DFT-r2SCAN run on B2 nickel monoaluminide finished: cell length a = 2.861 Å [expt.: a = 2.88 Å]
DFT-HSE06 run on LaSbO4 (C2/c) finished: min. internuclear distance = 1.916 Å